Experimentally, Ti2N (P42/mnm) has a formation enthalpy of -397.4 kJ/mol (handbook value quoted as experimental). anti-rutile Ti2N was studied in DFT (LDA), where its enthalpy of formation equals -1.7 eV/atom.

Ba2TiVO6 (P4/mmm, No. 123) was studied in WC, where its enthalpy of formation equals -3.2 eV/atom.

Within DFT-PBEsol, Sc3In2N5 (I4/mmm, No. 139) is found to have an enthalpy of formation of -1.2 eV/atom.

Within PBE+D3(BJ), a 2D sheet of HfZrSe6 (Pm, No. 6) (1 monolayer) is found to have an enthalpy of formation of -1.0 eV/atom.

Within optB88-vdW, ZrMo2WTe8 (Pm, No. 6) (remark: doubtful: it includes the strain energy of another functional's geometry) is found to have an enthalpy of formation of -0.2 eV/atom.

Within DFT-r2SCAN, GeSiCSn (P3m1, No. 156) (remark: doubtful: it includes the strain energy of another functional's geometry) is found to have an enthalpy of formation of 0.4 eV/atom.

Ba2Se3S (P1, No. 1) was studied in PET-MAD-S 1.6 (machine-learned potential), where its enthalpy of formation equals -1.7 eV/atom.

MgInAl2Si2 (Pmn2_1, No. 31) was studied in DFT-PBE (remark: doubtful: it includes the strain energy of another functional's geometry), where its enthalpy of formation equals 0.1 eV/atom.

V2NbTe6 (C2/m, No. 12) was studied in revPBE (remark: doubtful: it includes the strain energy of another functional's geometry), where its enthalpy of formation equals -0.3 eV/atom.

HfZrTi3MoN6 (Cm, No. 8) was studied in DFT-PBE (remark: doubtful: it includes the strain energy of another functional's geometry), where its enthalpy of formation equals -1.7 eV/atom.

SnGeO4 (I4_1md, No. 109) was studied in PBE+D3(BJ), where its enthalpy of formation equals -1.5 eV/atom.

TaNbSe3 (P2_1/m, No. 11) was studied in PET-MAD-S 1.6 (machine-learned potential), where its enthalpy of formation equals -0.9 eV/atom.

Ti3Sn2Sb2 (C2/m, No. 12) was studied in DFT-PBEsol, where its enthalpy of formation equals -0.3 eV/atom.

Experiment gives YTaO4 (P2/c) a formation enthalpy of -2067 kJ/mol (M' monoclinic, powder, 298 K, oxide melt solution calorimetry with literature oxide enthalpies). Within DFT-PBEsol, M'-type YTaO4 is found to have an enthalpy of formation of -3.4 eV/atom.

Within MACE-MPA-0 (machine-learned potential), Ta2Se (P4/nmm, No. 129) is found to have an enthalpy of formation of -0.5 eV/atom.

Within DFT-PBE, Fe2Sc3InS8 (R-3m) is found to have an enthalpy of formation of -1.2 eV/atom.